* Pd3InSn2 (P-6m2): PET-OMat-S (machine-learned potential) shear modulus (Hill average) 37.18 GPa, Young's modulus (Hill average) 99.08 GPa, elastic constant C11 151.9 GPa, elastic constant C12 82.43 GPa, elastic constant C13 59.35 GPa, elastic constant C33 179.9 GPa
* C5H11NO5 (Cc), 4 GPa: r2SCAN+D3(BJ) volume 7.0 Å³ per atom; vs experimental value: C5H11NO5 (Cc) at ambient pressure: volume 8.36 Å³/atom (122 K, diffraction)
* silica (Ama2), 4 GPa: HSE06 calculated smallest direct gap 7.928 eV; vs experimental value: SiO2 (P42/mnm) at ambient pressure: optical gap 8.75 eV (single crystal, 290 K, optical absorption threshold)
* ScRhGe (P-62m), ε_[11-20] = +0.8%, uniaxial: HISS calculated band gap 0.00 eV
* Ir4Mn (C2/m), at 2 GPa: PBEsol lattice constant a 4.653 Å, lattice constant b 2.685 Å, lattice constant c 10.94 Å, density 20.23 g/cm³, mean distance to the nearest neighbour 2.615 Å, shortest distance from Mn to its first shell of neighbours 2.568 Å
* NbPt4S6Se4 (P3m1), +0.8% uniaxial strain along [11-20]: PBEsol density of states within about 0.4 eV of the Fermi level 0.234 states/eV per atom
* CoPb2 (Fddd): r²SCAN magnetic moment 0.47 μB per atom
* Sn2SiPTe2 (P-4m2): MS1 (remark: doubtful: it includes the strain energy of another functional's geometry) formation energy 0.24 eV per atom